| formula | symmetry | method | volume per atom [Å^3/atom] | experiment |
|---|---|---|---|---|
| BaSiF6 (barium fluosilicate) | R-3m | GGA-PBEsol | 12.9 | volume = 13.08 Å³/atom (diffraction) |
| 2H-elemental silicon | - | GGA-PBE | 20.4 | Si (Fd-3m): volume = 20.02 Å³/atom (diffraction) |